formula & symmetry & system & method & result & experiment \\
\hline
Sr$_2$GaSi$_3$ & P3m1, trigonal & - & r2SCAN & magnetic moment 0.0 μB per atom & - \\
cubic perovskite BaSiO3 & Pm-3m & - & HSE06, of the electrons alone, at long wavelengths & birefringence 0.000; refractive index 2.030 & BaSiO3 (P212121): refractive index 1.67 \\
KNaBe2F6 & Cm & - & r2SCAN+rVV10 & formation energy -3.3 eV per atom & - \\
Li$_2$Te & Fd$\bar{3}$m, cubic & - & r2SCAN & magnetic moment 0.0 μB per atom & - \\
L21 ScNi$_2$Al & - & - & r2SCAN & computed band gap 0.0 eV & - \\
MnZn$_2$As$_2$ & P$\bar{3}$m1, trigonal & - & r2SCAN+rVV10 & largest atomic moment 4.39 μB; magnetisation 0.00 T; lead of parallel spins over the best other order -34 meV per magnetic atom & - \\
Nb$_5$Sb$_4$ & I4/m, tetragonal & - & r2SCAN & width of the hyperbolic range of photon energy 0.00 eV; chroma C* 2; lightness L* 75; redness a* 0.00; yellowness b* 2; least plasma energy over polarisations 2.59 eV & - \\
Sr$_2$MgAs$_2$ & Cmc2$_1$, orthorhombic & - & r2SCAN+rVV10 & magnetic moment 0.0 μB per atom & - \\
NaBiSe$_2$ & R$\bar{3}$m, rhombohedral & temperature: 300, doping: 20 & r2SCAN with spin-orbit coupling & conductivity mass with 10²⁰ electrons per cm³ at 300 K 0.36 mₑ; peak power factor with electrons at 300 K for 10 fs 3.1 μW/(cm K²); peak power factor with electrons at 300 K for 10 fs along the best axis 4.4 μW/(cm K²); conductivity mass with 10²⁰ holes per cm³ at 300 K 1.10 mₑ; peak power factor with holes at 300 K for 10 fs 51.1 μW/(cm K²); peak power factor with holes at 300 K for 10 fs along the best axis 62.2 μW/(cm K²) & - \\
Zr$_2$Pb$_2$AsS$_2$ & R$\bar{3}$m, rhombohedral & - & r2SCAN+rVV10 & formation energy -1.1 eV per atom & - \\
LaBi$_2$Te & Cmcm, orthorhombic & - & rev-vdW-DF2 & volume 33 Å³ per atom & - \\
LiNbAl$_2$ & I4/mmm, tetragonal & - & r2SCAN & formation energy -0.1 eV per atom & - \\
Cs2TlPo6 & I4/mmm & - & r2SCAN+rVV10 & density 7.15 g/cm³; energy above competing phases 46 meV/atom; cohesive energy 2.54 eV/atom; states at Fermi level 0.32 per eV per atom & - \\
corundum-type Ga$_2$O$_3$ & - & - & r2SCAN+rVV10 & volume 10 Å³ per atom & Ga2O3 (C2/m): volume 10.44 Å³/atom (273 K, diffraction) \\
LiVN2 & I-42d & temperature: 300, grain: 20 & Boltzmann equation in r2SCAN & mean lattice thermal conductivity at 300 K by the Boltzmann equation in r2SCAN 21.73 W/(m K); lattice thermal conductivity in its worst direction at 300 K by the Boltzmann equation in r2SCAN 19.23 W/(m K); ratio of the best direction's lattice thermal conductivity to the worst's at 300 K by the Boltzmann equation in r2SCAN 1.39; mean width of the phonons, as a share of their frequency, at 300 K by the Boltzmann equation in r2SCAN 1.0 %; share of the lattice thermal conductivity that is tunnelling between modes at 300 K by the Boltzmann equation in r2SCAN 2 %; lattice thermal conductivity in r2SCAN at 300 K in grains of 20 nm 7.7 W/(m K) & - \\
Sc$_2$UO$_5$F$_2$ & P4/mmm, tetragonal & - & r2SCAN & electronic permittivity 3.62; lowest optical vibration 23 cm⁻¹; highest vibration at Γ, with the longitudinal shift 808 cm⁻¹; largest principal refractive index 1.98; largest principal Born charge of Sc 5.74 e & - \\